DFT results

HSE06 gives ordered BeGeP0.5SbAs0.5 (P1) a hole mass (harmonic mean over directions) of 0.167 m_e and an energy of mixing from Be2Ge2PAs3 and Be2Ge2PSb3 in the C2 structure of 6.595 meV/atom.

SCAN gives CaF2-type NiSi2 a volume of 13 Å³ per atom. Experimentally, NiSi2 (Fm-3m) has a volume of 13.17 Å³/atom (diffraction).

vdW-DF3-opt2 predicts that AgAlSe2 (P42/m) has a computed band gap of 2.5 eV. Measurements on AgAlSe2 (I-42d) find a band gap of 2.55 eV.

PBEsol gives substitutional Zn on the Pt site (site 2 of 3) in Pt5Al (C2/m) (1 in 30) a density of states within about 0.4 eV of the Fermi level of 0.715 states/eV per atom.

PBEsol predicts that a (010)-oriented LaBi2Sb2 surface (Cmcm) (13.7 Å film) has a work function of 4.1 eV.

PBEsol+DMFT gives substitutional Cd on the Ag site in CrAg3Se4 (P-43m) (16.7% Cd) a largest lasting moment of a d shell in the paramagnet of 2.041 μB and a largest instantaneous moment of a d shell of 2.641 μB.

vdW-DF-C09 gives a sheet of V3CrSe8 (R-3m) (2 layers) a work function of 5.4 eV.

PBEsol predicts that substitutional Al on the Co site in ThCr2Si2-type NpCo2Si2 (25% Al) (remark: not the ground state) has a density of states within about 0.4 eV of the Fermi level of 1.615 states/eV per atom, a spin polarisation near the Fermi level of 60.29 %, a net spin moment of the cell of 6.816 μB and a largest spin moment on one atom of 3.134 μB.

LDA predicts that a neutral Zr antisite on the Hf site in Hf2ZrSn2Se10 (P-1) (30-atom cell, from the pure elements) (remark: doubtful: it includes the strain energy of another functional's geometry) has a formation energy of -0.1 eV.

r²SCAN+D3(BJ)-ATM predicts that a (100)-oriented RhPdAs surface (P4/nmm) (3.9 Å film) has a surface energy of 1.5 J/m².

r²SCAN+D3(BJ) gives a sheet of Cu2SnCl6 (R3) (2 layers) a hole mass (harmonic mean over directions) of 1.760 m_e.

optPBE-vdW gives a (10-10)-oriented film of YPt2Sn (about 12 Å thick, with Ni for the outermost Pt) a density of states within about 0.2 eV of the Fermi level of 0.528 states/eV per atom.

WC gives a neutral In monovacancy (site 3 of 3) in Mg4AgIn5 (P4/mmm) (40-atom cell) a density of states within about 0.4 eV of the Fermi level of 0.396 states/eV per atom.

MACE-MPA-0 (machine-learned potential) gives a (0001)-oriented NpCl3 surface (P63/m) (4.2 Å film) a surface energy of 0.0 J/m².

HSE06 gives a neutral Si vacancy (site 4 of 6) in Ge4Si3 (Cm) (42-atom cell, Ge-rich) (remark: doubtful: it includes the strain energy of another functional's geometry) a formation energy of 3.7 eV.

SOGGA predicts that a neutral Zn antisite on the Al site (6-fold site) in Y3Zn2Al7 (R-3m) (48-atom cell) has a density of states within about 0.4 eV of the Fermi level of 0.350 states/eV per atom.

PBEsol predicts that substitutional Li on the Ga site in D019 Fe3Ga (1 in 6) has a density of states within about 0.4 eV of the Fermi level of 0.898 states/eV per atom, a spin polarisation near the Fermi level of -1.32 %, a net spin moment of the cell of 38.15 μB and a largest spin moment on one atom of 2.203 μB.

MACE-MPA-0 (machine-learned potential) gives AgInSn (R3m) an elastic constant C44 of 8.28 GPa, a Poisson's ratio (Hill average) of 0.431, a longitudinal speed of sound in a polycrystal of 2.696 km/s, a transverse speed of sound in a polycrystal of 0.938 km/s and an elastic Debye temperature of 110.1 K.

r2SCAN predicts that substitutional In on the Sn site (next to 1 Ag and 5 Sb) in AgSn5Sb4 (Fmmm) (1 in 15) has a substitution energy of -0.2 eV.

optB86b-vdW gives ordered Mg0.25Cd0.75S0.25Te0.75 (P3m1) a hole mass (harmonic mean over directions) of 0.227 m_e.

r2SCAN gives substitutional Co on the Ti site in Ti2AlC MAX phase (1 in 16) a lattice constant a of 3.033 Å, a lattice constant c of 13.64 Å, a mean distance from the doped site to its 3 nearest neighbours of 2.035 Å and a change in volume per atom of -1.926 %.

PBEsol+DMFT gives ordered Hf0.5Ti0.5Te2 (P2/m) a largest lasting moment of a d shell in the paramagnet of 0.128 μB, a largest instantaneous moment of a d shell of 1.532 μB and a mass enhancement of the quasiparticles of 1.111.

HISS predicts that Mg2VI6 (P-31m) has a computed widest gap near the Fermi level of 4.923 eV, a computed gap between filled and empty levels of 4.923 eV and a largest spin moment on one atom of 2.825 μB.

r2SCAN predicts that a (100)-oriented film of Pd5Au7 (about 13 Å thick ({10-12} on the underlying hexagonal axes), with Ni for the outermost Au) has a density of states within about 0.2 eV of the Fermi level of 0.579 states/eV per atom, a spin polarisation near the Fermi level of -23.51 % and a largest spin moment on one atom of 1.203 μB.